Calculations on ordered In0.5Ga0.5P0.5Sb0.5 in Pmm2, No. 25 with SevenNet-l3i5+D3(BJ) (machine-learned potential) (remark: without LO-TO splitting) yield a top zone-centre optical mode of 330 cm⁻¹.
With r²SCAN, we obtain for ordered Sn0.5Ge2.5N4 in Pm, No. 6 (-2.4% equibiaxial strain in (001)) a maximum first-shell bond length around tin of 2.024 angstrom and an εzz (z normal to the (001) plane) of 1.730 %.
With optB88-vdW, we obtain for GeBi3SbSe7 in P3m1, No. 156 a calculated energy gap of 0.2 eV.
Calculations on AlB5N6 in P3m1, No. 156 with PBE yield a D(E) averaged from about 0.4 eV below to about 0.4 eV above EF of 0.110 states/eV per atom.
Calculations on wurtzite boron arsenide in P63mc, No. 186 with MACE-MPA-0 (machine-learned potential) yield a volume of 14 A^3/atom. Experimentally, BAs (F-43m) has a volume of 13.63 Å³/atom (diffraction).
With PBEsol, we obtain for GaAlS3 in C2/m (on the lattice of GaAlSe3) a calculated energy gap of 0.3 eV.
Calculations on ordered Si0.5Sn0.5 in R-3m, No. 166 ((11-20)-plane biaxial strain: +2%, cell clamped out of plane) with PBEsol yield a lowest zone-center optical phonon frequency (negative if imaginary) of 54.24 cm⁻¹.
Calculations on ordered Sn0.25Ge0.75S0.5Se0.5 in Pm, No. 6 (+0.8% equibiaxial strain in (001)) with PBE0@PBE yield a calculated energy gap of 2.1 eV.
Calculations on CuAlSn in I4mm, No. 107 (same cell size and shape as CuInSn) with r²SCAN+D3(BJ) yield a D(E) averaged from about 0.2 eV below to about 0.2 eV above EF of 0.396 states/eV per atom and a mean Fermi velocity ⟨vF⟩ of 11.05 10⁵ m/s.
Calculations on HfSn3O8 in Pmmm with PBEsol yield a maximum first-shell bond length around tin of 2.077 angstrom.
Calculations on Ba3Ti2ZrO9 in Cmmm, No. 65 (-2.4% equibiaxial strain in (001)) with rigid-ion Morse (force field) yield a volume of 13 A^3/atom.
Calculations on perovskite cesium cadmium fluoride ((001)-plane biaxial strain: +2%, cell clamped out of plane) with LDA yield a calculated smallest valence-to-conduction band gap at the same k-point of 3.774 eV.
Calculations on Pd12ZnAl3 in P4/mmm, No. 123 with PBE yield a calculated density of 9.914 g/cm3, a mean nearest-neighbour distance of 2.745 angstrom, a cell parameter a of 3.908 angstrom, a c-axis lattice parameter of 15.61 angstrom and an average Pd-site bond length (12 nearest neighbors) of 2.762 angstrom.
Calculations on rutile tungsten dioxide in P42/mnm, No. 136 with PBEsol yield a cell parameter a of 4.967 angstrom, a c-axis lattice parameter of 2.676 angstrom, a calculated density of 10.86 g/cm3, a mean nearest-neighbour distance of 1.969 angstrom, a shortest O–X distance (X in the first shell) of 1.969 angstrom and a maximum first-shell bond length around oxygen of 2.042 angstrom. In experiments on WO2 (MoO2 type, monoclinic, P21/c), the density is 10.82 g/cm³ (X-ray).
With PBE+U, we obtain for cubic perovskite PbSnO3 in Pm-3m a G_VRH of 80.10 GPa, a Hill-averaged Young's modulus of 203.2 GPa, a stiffness matrix element C11 of 260.5 GPa, a stiffness matrix element C12 of 88.92 GPa and a stiffness matrix element C44 of 76.53 GPa.
Calculations on ordered Hf0.4Zr0.6O2 in I4/mmm, No. 139 (+3% equibiaxial strain in (001)) with MACE-MPA-0 (machine-learned potential) yield an elastic strain energy of 35.48 meV atom⁻¹ and a mean biaxial stress (tension positive) of 16.18 GPa.
Calculations on Ga3As2P in I-4m2, No. 119 with PET-OMAD-S+D3(BJ) (machine-learned potential) yield a G_VRH of 38.87 GPa, a Hill-averaged Young's modulus of 99.33 GPa, a stiffness matrix element C11 of 136.8 GPa, a stiffness matrix element C12 of 30.25 GPa, a stiffness matrix element C13 of 57.21 GPa and a stiffness matrix element C33 of 107.6 GPa.
With r²SCAN, we obtain for magnesium metagermanate in Cm, No. 8 (+1% uniaxial deformation along [100]) (remark: doubtful: the result may have an error that comes from the set-up or the analysis) a maximum first-shell bond length around oxygen of 2.167 angstrom.
With rev-vdW-DF2, we obtain for VGe2Sb in P3m1, No. 156 a volume of 23 A^3/atom.
With PBEsol, we obtain for Co4NiGe in P-6m2, No. 187 a volume of 11 A^3/atom.
With r²SCAN, we obtain for BeZnSTe in Cm, No. 8 (+0.8% equibiaxial strain in (001)) a maximum first-shell bond length around sulfur of 2.381 angstrom and an εzz (z normal to the (001) plane) of -0.629 %.
With PBEsol, we obtain for Pb2ZrNbO6 in P4mm a volume of 14 A^3/atom.
Calculations on Fe2Si3 in P-4c2 (+1.5% uniaxial strain along [100]) with TASK yield a calculated smallest valence-to-conduction band gap at the same k-point of 0.438 eV.
With PBEsol, we obtain for TaTiRu2Rh2Co2 in Pmmm, No. 47 (+1.2% equibiaxial strain in (001)) a D(E) averaged from about 0.2 eV below to about 0.2 eV above EF of 1.029 states/eV per atom, an elastic strain energy of 4.196 meV atom⁻¹ and a mean biaxial stress (tension positive) of 4.608 GPa.